Crystal  Space group  System  Functional  Calculated smallest valence-to-conduction band gap at the same k-point [eV]  measured
HfSSe  P3m1  -  HSE06  2.424  -
MgZn$_{2}$O$_{3}$  P3m1, no. 156  -1.5% isotropic strain within the (10-10) plane  HSE06@PBE  2.878  MgZn2O3 (alloy, P63mc): band gap 3.99 eV (film, optical transmission)